Computed values

AgNi in R-3m, no. 166, +3% equibiaxial strain in (11-20), other strain components zero; r²SCAN; D(EF): 1.030 states/eV per atom; Fermi velocity averaged over the Fermi surface: 3.290 10⁵ m/s
Al2NiRu in P4/mmm, no. 123, +2.4% uniaxial strain parallel to [001]; LDA; D(EF): 0.344 states/eV per atom; Fermi velocity averaged over the Fermi surface: 5.477 10⁵ m/s; energy relative to the unstrained structure: 5.723 meV atom⁻¹; σ_uniaxial (tensile > 0): 6.003 GPa
WMn in R-3m; GGA-PBE (remark: not the ground state); D(EF): 1.121 states/eV per atom; Fermi velocity averaged over the Fermi surface: 4.225 10⁵ m/s; spin polarization near EF: 13.89 %; largest local spin magnetic moment μ_spin: 1.634 μB; relative energy vs. the Cmmm polymorph: 244.3 meV atom⁻¹
MoSnSe2S2 in P-6m2, no. 187; PBE+D3(BJ); D(EF): 0.295 states/eV per atom
Mo3W2N5 in P-6m2, no. 187, under uniaxial strain of +2.4% in the [0001] direction, other dimensions fixed; GGA-PBE (remark: doubtful); D(EF): 0.636 states/eV per atom; energy relative to the unstrained structure: 11.70 meV atom⁻¹
MoNiP in P-62m, no. 189; optB88-vdW; D(EF): 0.890 states/eV per atom
Pd4FePt3 in I4/mmm; GGA-PBE (remark: doubtful); D(EF): 1.297 states/eV per atom; spin polarization near EF: -21.65 %
MoPtSe3Te in P3m1, no. 156; GGA-PBE; D(EF): 0.443 states/eV per atom
TaTi in Cmmm, no. 65; r²SCAN; D(EF): 1.684 states/eV per atom; Fermi velocity averaged over the Fermi surface: 3.670 10⁵ m/s
NbZrN2 in I4_1/amd, no. 141, biaxial ε∥ = +3%, (001) plane; GGA-PBE; D(EF): 0.461 states/eV per atom
TaSi2 in Fm-3m; GGA-PBE; D(EF): 0.784 states/eV per atom; Fermi velocity averaged over the Fermi surface: 5.648 10⁵ m/s
Ni in Fm-3m, no. 225; PW91; D(EF): 1.591 states/eV per atom; Fermi velocity averaged over the Fermi surface: 3.017 10⁵ m/s; spin polarization near EF: -79.71 %; largest local spin magnetic moment μ_spin: 0.668 μB; vs lab value: ordered moment 0.6 μB (for Ni, reduced to saturation at 0 K)
ReSnO5 in I4mm, no. 107, at 1.5 GPa; RPBE; D(EF): 0.368 states/eV per atom
Ag4Sc in I4/m, no. 87; GGA-PBEsol; D(EF): 0.358 states/eV per atom
PtSeTe in P3m1, no. 156, at 2 GPa; LDA; D(EF): 0.358 states/eV per atom; Fermi velocity averaged over the Fermi surface: 5.271 10⁵ m/s
PtSnTe4 in C2/m, no. 12; LDA (VWN); D(EF): 0.433 states/eV per atom
ZnCuH3 in Pm-3m, no. 221; GGA-PBE; D(EF): 0.224 states/eV per atom
Janus PtSSe in P3m1; LDA; D(EF): 0.185 states/eV per atom; Fermi velocity averaged over the Fermi surface: 3.164 10⁵ m/s
NbSSe in P6_3mc, no. 186; MS2; D(EF): 0.973 states/eV per atom
θ-TaN; GGA-PBE; D(EF): 0.033 states/eV per atom
TiTaSi2 in Pmc2_1, no. 26, with the lattice vectors of ZrTiSi2; rev-vdW-DF2 (remark: doubtful); D(EF): 0.501 states/eV per atom
PtSnSe4 in C2/m, no. 12; GGA-PBE; D(EF): 0.111 states/eV per atom
TaErC2 in R-3m, no. 166; GGA-PBEsol; D(EF): 1.761 states/eV per atom; Fermi velocity averaged over the Fermi surface: 0.943 10⁵ m/s; spin polarization near EF: -89.47 %; largest local spin magnetic moment μ_spin: 2.734 μB
TiWO4 in Cmmm, no. 65, +1.5% uniaxial strain parallel to [001]; LDA; D(EF): 0.563 states/eV per atom; energy relative to the unstrained structure: 2.155 meV atom⁻¹; σ_uniaxial (tensile > 0): 4.463 GPa
Sb2O5 in Cmmm; GGA-PBE; D(EF): 0.077 states/eV per atom
V3TiO6 in R3, no. 146; vdW-DF-cx; D(EF): 0.577 states/eV per atom; spin polarization near EF: 37.51 %; largest local spin magnetic moment μ_spin: 1.490 μB
TaWAl in P-6m2; GGA-PBE; D(EF): 0.611 states/eV per atom; Fermi velocity averaged over the Fermi surface: 4.786 10⁵ m/s
WReS2Se2 in P-6m2, no. 187; LDA; D(EF): 0.373 states/eV per atom
L12 Ni3Fe in Pm-3m, no. 221, +1.5% uniaxial strain parallel to [001]; WC; D(EF): 0.761 states/eV per atom; Fermi velocity averaged over the Fermi surface: 3.144 10⁵ m/s; spin polarization near EF: -60.89 %; largest local spin magnetic moment μ_spin: 2.847 μB; vs lab value: unstrained Ni3Fe (Pm-3m): ordered moment 2.75 μB (for Fe, neutron diffraction)
PtNiGeSi in Pmn21, +2.25% biaxial strain in the (100) plane; GGA-PBEsol; D(EF): 0.304 states/eV per atom; energy relative to the unstrained structure: 8.840 meV atom⁻¹; mean in-plane normal stress in the tension-positive convention: 3.820 GPa
Au2BrI in Amm2, no. 38; PBE+D3(BJ); D(EF): 0.082 states/eV per atom
NiCoFe2 in P4/mmm, no. 123, -1.5% uniaxial strain parallel to [100]; GGA-PBEsol; D(EF): 1.162 states/eV per atom; Fermi velocity averaged over the Fermi surface: 2.958 10⁵ m/s; spin polarization near EF: -31.36 %; largest local spin magnetic moment μ_spin: 2.486 μB; energy relative to the unstrained structure: 1.016 meV atom⁻¹; σ_uniaxial (tensile > 0): -0.902 GPa